Calculated properties

* orthorhombic BaSrIn2N2 (barium strontium indium nitride) in Imma, #74: PET-OMAD-S (machine-learned potential) lowest zone-center optical phonon frequency (negative if imaginary) 44.62 cm-1
* cubic Hf-Ag-In compound HfAg2In in F-43m, #216: rMS-RPBEl density of states N(E) averaged over approximately E_F ± 0.2 eV 0.481 states/eV per atom, mean magnitude of the group velocity on the Fermi surface 5.101 10⁵ m/s
* orthorhombic Ti3NiPd2Ge3 (titanium nickel palladium germanide) in Amm2, #38: PET-OMat-S (machine-learned potential) shear modulus (VRH average) 57.09 GPa, E_VRH 151.9 GPa, largest normal-mode wavenumber at the simulation cell's Brillouin-zone center 264.0 cm-1, E_mix (ref. TiPdGe and TiNiGe, both P-62m) 0.040 meV atom⁻¹, Hill-averaged Poisson ratio 0.331, longitudinal sound speed in the polycrystalline material 5.423 km s⁻¹
* In4GaP4Bi in Imm2: HSE06 E_f -0.24 eV per atom
* rhombohedral ZrHfAsP in R3m, #160: PET-OMat-S (machine-learned potential) shear modulus (VRH average) 74.09 GPa, E_VRH 186.7 GPa, c11 206.9 GPa, c12 66.12 GPa, c13 105.1 GPa, c33 204.9 GPa
* CoAl7 in Fm-3m: r²SCAN (remark: without LO-TO splitting) maximum zone-center phonon frequency (no LO-TO splitting) 410 cm-1
* Pd2CuZn in P-1: PBEsol volume per atom 13.5 Å^3/atom
* LiY2AuO2Te2 in P-4m2, +0.8% uniaxial strain along [100]: HSE06 (remark: without LO-TO splitting) maximum zone-center phonon frequency (no LO-TO splitting) 472 cm-1
* orthorhombic In2Ba2O5, +1.2% uniaxial strain along [100]: PET-MAD-S 1.6 (machine-learned potential) volume per atom 17.1 Å^3/atom [experiment: unstrained In2Ba2O5 (Ima2): volume = 16.97 Å³/atom (diffraction)]
* Nb2W3 in R-3m: PBEsol bulk elastic modulus 266 GPa
* hexagonal Zr3O2S in P6_3/mmc, #194: PBEsol lowest zone-center optical phonon frequency (negative if imaginary) 82.48 cm-1
* tetragonal GeSi7C8 in P-4m2, #115: HSE06 theoretical direct gap E_g,dir 2.216 eV
* Pb2SbAsO4I2 in Amm2: PBEsol (remark: doubtful: the cell and its end members may not have kept one structure) E_mix (ref. PbSbO2I and PbAsO2I, both Cmcm) 5.255 meV atom⁻¹
* cubic Sr-Au compound SrAu2 in Fd-3m, #227: SevenNet-l3i5 (machine-learned potential) bulk elastic modulus 65 GPa
* tetragonal Ti3C2N in I4/mmm, #139: PBEsol electron-phonon resistivity at 300 K 13.9 μΩ cm
* famatinite-type GaIn3As4: HSE06 theoretical bandgap energy 0.52 eV [experiment: In0.75Ga0.25As (alloy, F-43m): band gap = 0.57 eV (12 K, band-to-band photoluminescence peak)]
* monoclinic Au2Ba4AsP in P2/m, #10: PET-MAD-S 1.6 (machine-learned potential) (remark: without LO-TO splitting) maximum zone-center phonon frequency (no LO-TO splitting) 200 cm-1
* orthorhombic Ca-La-Pd-Cu compound CaLaPdCu in Amm2, #38: PBEsol+SOC (remark: doubtful: it includes the strain energy of another functional's geometry) E_f -0.42 eV per atom
* NiAs-type ScTe, -2% biaxial strain in the (11-20) plane: OFR2 (remark: doubtful) mean magnitude of the group velocity on the Fermi surface 2.990 10⁵ m/s
* orthorhombic NiB (nickel boride) in Cmcm, #63, -1.5% uniaxial strain along [010]: r²SCAN density of states N(E) averaged over approximately E_F ± 0.2 eV 0.271 states/eV per atom, mean magnitude of the group velocity on the Fermi surface 4.725 10⁵ m/s, ΔE vs. the undeformed cell 2.241 meV atom⁻¹, uniaxial stress (tension positive) -6.227 GPa
* tetragonal Ba2AlTaO6 (barium aluminum tantalum oxide) in P4/mmm, #123: PBE0-1/3 theoretical direct gap E_g,dir 4.026 eV
* Cd2InN in P63/mmc: PET-MAD-S 1.6 (machine-learned potential) E_f 0.31 eV per atom
* orthorhombic CaCdZn2S4 (calcium cadmium zinc sulfide) in Amm2, #38, +0.75% uniaxial strain along [100]: r2SCANh theoretical bandgap energy 2.81 eV
* rhombohedral Ba2LaRuO6 (barium lanthanum ruthenium oxide) in R-3, #148, +2% uniaxial strain along [11-20]: HSE06 (remark: not the ground state) volume per atom 15.6 Å^3/atom [experiment: unstrained Ba2LaRuO6 (P-1): volume = 15.59 Å³/atom (diffraction)]